PET-MAD-S 1.6 (machine-learned potential) gives ZrSiO4 in F-43m a shear modulus (Hill average) of 17.92 GPa, a Young's modulus (Hill average) of 50.88 GPa, an elastic constant C11 of 120.9 GPa, an elastic constant C12 of 97.44 GPa and an elastic constant C44 of 23.84 GPa. When ZrSiO4 (I41/amd) is measured, the shear modulus is 109.3 GPa (single crystal, 295 K, Voigt-Reuss-Hill average of measured adiabatic elastic constants). When ZrSiO4 (zircon, I41/amd) is measured, the Young's modulus is 207 GPa (ceramic, sintered, 5-15% porosity).
rVV10 gives ordered W0.75Mo0.25O2 in P-6m2 an elastic constant C33 of 67.45 GPa, an elastic constant C44 of 11.94 GPa and a Poisson's ratio (Hill average) of 0.271.
SCAN gives Ta2LuScO8 in P2 (remark: doubtful: the cell isn't fully relaxed) a hole mass (harmonic mean over directions) of 2.326 m_e.
DFT-LDA predicts that MnCs2S2 in Ibam has a lattice constant a of 7.079 Å, a lattice constant b of 13.53 Å, a lattice constant c of 6.273 Å, a density of 4.255 g/cm³ and a mean distance to the nearest neighbour of 2.796 Å. Experimentally, it has a = 7.589, b = 13.781, c = 6.414 Å (diffraction, on the paper's own axes).
r2SCAN meta-GGA predicts that TiLuSeO6 in P312 (at p = 8 GPa) (remark: doubtful: the average over energy may be far from the value at the Fermi level itself, and can even change the other way) has a density of states within about 0.2 eV of the Fermi level of 0.468 states/eV per atom.
GGA-PBEsol gives Cu2MnGaTe4 in I-4 (-1.6% biaxial strain in the (001) plane) a strain normal to the (001) plane of 2.234 %.
HSE06@PBE predicts that GaAl4Sb5 in I-4 has a calculated smallest direct gap of 1.576 eV. Experimentally, Al0.8Ga0.2Sb (alloy, F-43m) has a band gap of 1.49 eV (300 K, cast ingot, p-type 8.6e17 to 2.8e18 cm-3, optical).
CHGNet 0.3.0 (machine-learned potential) gives rocksalt MgSe a volume of 20.8 Å³ per atom.
GGA-PBEsol gives Zn2Sn5O7 in C2/m an electron effective mass of 0.30 electron masses.
RPBE gives SnBiAuPd3 in P3m1 a volume of 19.5 Å³ per atom.
DFT-LDA gives C40 VSi2 in P6422 a transverse speed of sound in a polycrystal of 5.816 km/s and an elastic Debye temperature of 827.8 K. Measurements on it find a transverse speed of sound of 5.54 km/s (by ultrasonic measurement) and a Debye temperature of 560 K (calorimetric).
PBE+D3 gives Cs4HgCdTe2 in R-3m (remark: doubtful: it includes the strain energy of another functional's geometry) a formation energy of -0.71 eV per atom.
WC predicts that Cd2MgTe3 in P3m1 has an electron effective mass of 0.09 electron masses.
GGA-PBEsol gives GaAlIn2N4 in P3m1 (ε_[11-20] = -1.6%, uniaxial) an electron effective mass of 0.10 electron masses.
r2SCAN meta-GGA predicts that β-Si3N4 has a lowest optical phonon at the zone centre (negative if imaginary) of 185.1 cm⁻¹, a mean electronic relative permittivity of 4.005, a long-wavelength refractive index (mean over directions) of 2.001 and a birefringence (extraordinary less ordinary index) of 0.020. When it is measured, the electronic permittivity is 4 and the refractive index is 2.04 (β, single crystal, at 589 nm, along c, immersion).
r2SCAN0 gives Mg2RbAsSe in I-4m2 (in the unit cell of RbCd2AsSe) a calculated band gap of 2.22 eV.
MACE-MPA-0 (machine-learned potential) predicts that Al2Ga2N2AsP in P2 ((001) biaxial strain, ε = +1%) (remark: doubtful: it relaxed to a cell whose proportions differ from the given one's by over 8%) has an energy relative to the unstrained cell of 1.190 meV/atom and a mean in-plane stress, positive in tension of 1.195 GPa.
GGA-PBEsol gives HfWTi2O8 in P-4m2 (+2% biaxial strain in the (110) plane) a largest spin moment on one atom of 0.498 μB.
MACE-MPA-0 (machine-learned potential) gives RbCsGeI6 in F-43m (in the unit cell of CsRbSnI6) (remark: without LO-TO splitting) a highest zone-center phonon of 107 cm⁻¹.
GGA-PBE predicts that PtPdCo2Si4 in Pm (-3% uniaxial strain along [010], other dimensions held) has a density of states at the Fermi level of 0.281 states/eV per atom, an energy relative to the unstrained cell of 8.818 meV/atom and a uniaxial stress, positive in tension of -6.914 GPa.
GGA-PBEsol predicts that ordered Sn2.25Si0.75O4 in C222 (+3% biaxial strain parallel to (001), zero out-of-plane strain) (remark: doubtful) has a hole mass (harmonic mean over directions) of 2.228 m_e.
r2SCAN meta-GGA predicts that NiPt3Ge2Si2 in Pm ((001) biaxial strain, ε = -4.5%) has a calculated band gap of 0.00 eV.
GGA-PBE gives GaSc3O6 in R3 a volume of 11.5 Å³ per atom.
rev-vdW-DF2 gives PbSnBr2I2 in Pm (+1.6% biaxial strain in the (001) plane) a volume of 38.8 Å³ per atom.
GGA-PBEsol gives rocksalt HfN in Fm-3m a density of states within about 0.2 eV of the Fermi level of 0.304 states/eV per atom, a mean Fermi velocity of 10.93 10⁵ m/s, a shear modulus (Hill average) of 168.3 GPa, a Young's modulus (Hill average) of 423.8 GPa, an elastic constant C11 of 655.3 GPa and an elastic constant C12 of 111.5 GPa. In the lab, it shows a shear modulus of 141 GPa (isotropic average), a Young's modulus of 530 GPa (fcc), a C11 of 679 GPa (295 K, neutron scattering) and a C12 of 119 GPa (295 K, neutron scattering).
GGA-PBE gives Al3Ag2 in P-3m1 a density of 5.404 g/cm³, a mean distance to the nearest neighbour of 2.615 Å, a lattice constant a of 4.396 Å, a lattice constant c of 5.448 Å and a mean distance from the Ag site to its 11 nearest neighbours of 2.837 Å.
GGA-PBEsol gives Co2Pd2SiGe in P-6m2 (remark: not the ground state) a density of states within about 0.2 eV of the Fermi level of 0.733 states/eV per atom, a spin polarisation near the Fermi level of -23.36 % and a largest spin moment on one atom of 0.568 μB.
PBE+D3(BJ) gives MgS in F-43m (ε_[111] = +1.5%, uniaxial) an energy relative to the unstrained cell of 1.180 meV/atom and a uniaxial stress, positive in tension of 1.154 GPa.
DFT-LDA predicts that GaAlO3 in R3c (+3.6% biaxial strain parallel to (0001), zero out-of-plane strain) has a static dielectric constant of 14.6.
HSE06@PBE gives rocksalt NaH (+1% biaxial strain parallel to (001), zero out-of-plane strain) a calculated smallest direct gap of 5.757 eV.
GW (G₀W₀@PBE) predicts that In2Si2O7 in C2/m has a calculated band gap of 4.67 eV.
GGA-PBEsol predicts that Ni3Cs2P2I2 in Fmm2 (at p = 0.5 GPa) has a lattice constant a of 6.242 Å, a lattice constant b of 14.55 Å, a lattice constant c of 10.88 Å, a density of 5.094 g/cm³, a mean distance to the nearest neighbour of 2.582 Å and a shortest distance from Cs to its first shell of neighbours of 3.580 Å.